Computed values

Q: What does BEEF-vdW give for Si4C3Ge [P-43m] ((001) in-plane biaxial strain of -0.5%)?
A: The electronic density of states near the Fermi level (within about 0.2 eV) is 0.140 states/eV per atom, the energy relative to the unstrained structure is 0.609 meV/atom and the average in-plane normal stress (+ tensile, − compressive) is -1.476 GPa.

Q: What does HSE06 give for Sn3Co2Mn [Cmmm] ((100) in-plane biaxial strain of -1%) (remark: doubtful: it relaxed to a cell whose proportions differ from the given one's by over 8%)?
A: The electronic density of states near the Fermi level (within about 0.2 eV) is 0.269 states/eV per atom, the spin polarization near EF is 18.51 %, the largest atomic spin magnetic moment is 4.029 μB, the energy relative to the unstrained structure is 1.695 meV/atom and the average in-plane normal stress (+ tensile, − compressive) is -1.392 GPa.

Task: estimate the vdW-DF-C09 result for PbNiZr2 [P2_1/m].
Answer: electronic density of states near the Fermi level (within about 0.2 eV) 1.029 states/eV per atom

Q: What does vdW-DF3-opt2 give for ZrHfCa2SbP3 [Pm]?
A: The electronic density of states near the Fermi level (within about 0.2 eV) is 0.182 states/eV per atom.

Q: What does LDA give for stannite SnCoCu2S4 (remark: not the ground state)?
A: The electronic density of states near the Fermi level (within about 0.2 eV) is 0.557 states/eV per atom, the spin polarization near EF is -65.70 % and the largest atomic spin magnetic moment is 2.037 μB.

Task: estimate the PBEsol result for CuTi5 [Cmmm].
Answer: electronic density of states near the Fermi level (within about 0.2 eV) 1.442 states/eV per atom, GH 30.35 GPa, isotropic Young's modulus in the Voigt–Reuss–Hill (VRH) scheme 84.07 GPa, Drude ħω_p (rms average over x, y and z) 3.300 eV, directionally averaged resistivity–mean free path product 10.48 10⁻¹⁶ Ω m² and ν_VRH 0.385

Task: estimate the PBEsol result for Hf2NbCN2 [Imm2].
Answer: electronic density of states near the Fermi level (within about 0.2 eV) 0.316 states/eV per atom, GH 180.2 GPa, isotropic Young's modulus in the Voigt–Reuss–Hill (VRH) scheme 445.4 GPa, Drude ħω_p (rms average over x, y and z) 6.702 eV, directionally averaged resistivity–mean free path product 8.877 10⁻¹⁶ Ω m² and ν_VRH 0.236

Q: What does r2SCAN give for CoFeSrSi2 [I-4m2] (ε_biax = +2.25% in the (001) plane, all other strains zero)?
A: The electronic density of states near the Fermi level (within about 0.2 eV) is 0.519 states/eV per atom, the energy relative to the unstrained structure is 14.40 meV/atom and the average in-plane normal stress (+ tensile, − compressive) is 5.914 GPa.

Task: estimate the rSCAN result for BaAg2P2 [I4/mmm].
Answer: electronic density of states near the Fermi level (within about 0.2 eV) 0.224 states/eV per atom

Task: estimate the r2SCAN result for NiIr2La2 [Immm].
Answer: electronic density of states near the Fermi level (within about 0.2 eV) 0.459 states/eV per atom, Drude ħω_p (rms average over x, y and z) 3.127 eV and directionally averaged resistivity–mean free path product 23.26 10⁻¹⁶ Ω m²

Q: What does vdW-DF2 give for Hf2MgC [R3m]?
A: The electronic density of states near the Fermi level (within about 0.2 eV) is 0.650 states/eV per atom and the Fermi-surface average of vF is 3.279 10⁵ m/s.

Task: estimate the PBEsol result for Cd4S3Se [I4/mmm] (-2% strain applied along the [100] axis).
Answer: electronic density of states near the Fermi level (within about 0.2 eV) 0.133 states/eV per atom, energy relative to the unstrained structure 3.029 meV/atom and stress along the uniaxial loading direction (positive for tension) -2.458 GPa

Task: estimate the mBEEF result for A15 W ((001) in-plane biaxial strain of -1.5%).
Answer: electronic density of states near the Fermi level (within about 0.2 eV) 0.302 states/eV per atom, energy relative to the unstrained structure 17.34 meV/atom and average in-plane normal stress (+ tensile, − compressive) -11.86 GPa

Task: estimate the PBEsol result for InPt2Mg [Fm-3m].
Answer: electronic density of states near the Fermi level (within about 0.2 eV) 0.401 states/eV per atom and Fermi-surface average of vF 8.931 10⁵ m/s

Q: What does r2SCAN give for SnFe5 [Cmmm] (fixed Fe5Ge cell)?
A: The electronic density of states near the Fermi level (within about 0.2 eV) is 0.535 states/eV per atom, the spin polarization near EF is -42.15 % and the largest atomic spin magnetic moment is 2.757 μB.

Task: estimate the r2SCAN result for AlGa3N3P [P3m1].
Answer: electronic density of states near the Fermi level (within about 0.2 eV) 0.043 states/eV per atom

Task: estimate the PBEsol result for VBi2CuO6 [C2/m] (fixed CuBi2MnO6 cell).
Answer: electronic density of states near the Fermi level (within about 0.2 eV) 0.248 states/eV per atom and largest atomic spin magnetic moment 0.250 μB

Q: What does PBEsol give for Mo2VTiN2 [Imm2]?
A: The electronic density of states near the Fermi level (within about 0.2 eV) is 0.535 states/eV per atom, the GH is 149.1 GPa, the isotropic Young's modulus in the Voigt–Reuss–Hill (VRH) scheme is 377.4 GPa, the Drude ħω_p (rms average over x, y and z) is 4.286 eV, the directionally averaged resistivity–mean free path product is 10.51 10⁻¹⁶ Ω m² and the ν_VRH is 0.265.

Q: What does AM05 give for SnMn2Se4 [P2/m]?
A: The electronic density of states near the Fermi level (within about 0.2 eV) is 0.162 states/eV per atom and the largest atomic spin magnetic moment is 4.138 μB.

Task: estimate the mBEEF result for InGa3PSb3 [P3m1] (-2% uniaxial strain along [1-100]).
Answer: electronic density of states near the Fermi level (within about 0.2 eV) 0.066 states/eV per atom

Q: What does PBEsol give for PtFe [Amm2]?
A: The electronic density of states near the Fermi level (within about 0.2 eV) is 0.906 states/eV per atom, the spin polarization near EF is -55.68 % and the largest atomic spin magnetic moment is 2.911 μB.
In experiments on PtFe (P4/mmm), the ordered moment is 2.8 μB (for Fe).

Task: estimate the r2SCAN-L result for InAl2PAs2 [Immm].
Answer: electronic density of states near the Fermi level (within about 0.2 eV) 0.351 states/eV per atom

Q: What does N12 give for PbO2 [C2/m] (pressurized to 12 GPa)?
A: The electronic density of states near the Fermi level (within about 0.2 eV) is 0.203 states/eV per atom.

Q: What does r2SCAN give for FeReB2 [Amm2]?
A: The electronic density of states near the Fermi level (within about 0.2 eV) is 0.443 states/eV per atom, the Fermi-surface average of vF is 4.132 10⁵ m/s, the spin polarization near EF is -17.41 % and the largest atomic spin magnetic moment is 2.163 μB.

Q: What does rSCAN give for Cu3YP [P4mm]?
A: The electronic density of states near the Fermi level (within about 0.2 eV) is 0.330 states/eV per atom.

Q: What does HSE06 give for SnPd2Ca [R-3m] (ε = +4.5% along [1-100], all other strain components zero)?
A: The electronic density of states near the Fermi level (within about 0.2 eV) is 0.435 states/eV per atom, the Fermi-surface average of vF is 8.061 10⁵ m/s, the energy relative to the unstrained structure is 18.45 meV/atom and the stress along the uniaxial loading direction (positive for tension) is 5.856 GPa.

Task: estimate the HSE06 result for NbHf3C4 [P4/mmm] (fixed Hf3ZrC4 cell).
Answer: electronic density of states near the Fermi level (within about 0.2 eV) 0.214 states/eV per atom

Task: estimate the HSE06 result for MnPdLaGe2 [I-4m2] ((110) in-plane biaxial strain of +2%).
Answer: electronic density of states near the Fermi level (within about 0.2 eV) 0.248 states/eV per atom, spin polarization near EF 8.60 %, largest atomic spin magnetic moment 4.348 μB, energy relative to the unstrained structure 8.310 meV/atom and average in-plane normal stress (+ tensile, − compressive) 3.292 GPa

Task: estimate the WC result for TaZrN [P4/nmm].
Answer: electronic density of states near the Fermi level (within about 0.2 eV) 0.462 states/eV per atom

Q: What does r2SCAN+rVV10 give for CdI2-type VTe2 ((0001) in-plane biaxial strain of -1.5%)?
A: The electronic density of states near the Fermi level (within about 0.2 eV) is 0.683 states/eV per atom, the Fermi-surface average of vF is 2.349 10⁵ m/s, the spin polarization near EF is 74.20 % and the largest atomic spin magnetic moment is 1.565 μB.

Task: estimate the PBEsol result for Ir6SiGe [I-42m] (+0.75% strain applied along the [001] axis).
Answer: electronic density of states near the Fermi level (within about 0.2 eV) 0.554 states/eV per atom, energy relative to the unstrained structure 0.933 meV/atom and stress along the uniaxial loading direction (positive for tension) 2.739 GPa

Task: estimate the PBEsol result for FePdOTe [P4/nmm] (pressurized to 1.5 GPa).
Answer: electronic density of states near the Fermi level (within about 0.2 eV) 0.793 states/eV per atom, spin polarization near EF -38.72 % and largest atomic spin magnetic moment 2.687 μB